Formula  Space group  Case  measured  Method  Remark  Calculated E_gap [eV]
Cd2HgZn3S6  P3m1  -  -  HSEsol+SOC  -  1.74
MnCo2Zn4  #166  -  -  WC  -  0.00
KTlS  #156  -  -  r²SCAN0  -  3.17
CsLuO2  #194  on the lattice of RbLuO2  -  HSE06  -  4.06
BaIrRhC2  #119  -  -  HSE06  -  0.00
BaCu2As2  #123  on the lattice of BaPd2As2  -  PBEsol+SOC  -  0.00
Sr4GeSI2  P2/m  -  -  PBE0  -  1.29
NaScO2  #160  -  -  PBEsol+SOC  -  4.09
Mg2Sc2MoWO8  C2/m  -  -  HSE06  not the ground state  1.84
B1 GaN  -  +2% uniaxial strain along [001], other dimensions held  unstrained GaN (wurtzite, P63mc): band gap = 3.42 eV  sX-LDA  -  1.40
CaO  -  at 8 GPa  CaO (rock-salt, Fm-3m) at ambient pressure: band gap = 7.09 eV  SCAN+rVV10  -  4.11
Sn2TaSe4Te2  #12  +1% biaxial strain in the (001) plane  -  HSE06+D3(BJ)  -  0.00
LiF  #194  -  LiF (rock salt, Fm-3m): band gap = 13.7 eV (mostly low-temperature values)  HSEsol+SOC  -  9.94
RbYSSe  #160  -  -  HSE06  -  2.97
ordered Mg0.5Cd0.5Te  #160  -  -  r2SCAN  -  1.83
NiCu5  #10  -  -  HISS  -  0.00
Hf3MoC2Si2  #156  -  -  HISS  -  0.00
Sr6ZrO8  #225  at 6 GPa  -  DD-RSH-CAM  -  7.01
AlB2N3  Imm2  -1.5% uniaxial strain along [010], other dimensions held  -  PBEsol  -  2.94
Ba4PoTe3  Pm-3m  +2.4% biaxial strain in the (001) plane, other dimensions held  -  B3LYP  -  2.73
Ba3MoO6  #148  -  -  TPSSh  -  3.47
RbCd3ZnPAs2  #25  -  -  HSE06  -  0.83
Mg2NH  R-3m  -  -  HSE06  -  2.09
LiSrP  #187  -  -  GAM  -  0.44
Fe4HfSi3  #123  -1% biaxial strain in the (001) plane  -  MS-PBEl  -  0.00
Mg2Hg2Te3Se  Cm  -  -  optB86b-vdW  -  0.47
GaAsO4  I41/amd  -  -  HSE06  -  3.73
MgSe  #119  -  MgSe (zincblende, F-43m): band gap = 4.0 eV  DD-r²SCANH  -  4.59
MgAg2SnTe4  #82  -  -  v2-sregTM  -  0.54
t-LaVO4  -  -  LaVO4 (P21/c): optical gap = 3.4 eV (roughly, from a Tauc plot that assumes an indirect gap, at room temperature, by diffuse reflectance, on a polycrystal)  DD-r²SCANH  -  5.45
Ta3PtB4  Pmmm  -  -  BLYP  -  0.00
Ba2TiSnO6  #225  at 6 GPa  -  HSE06  -  4.89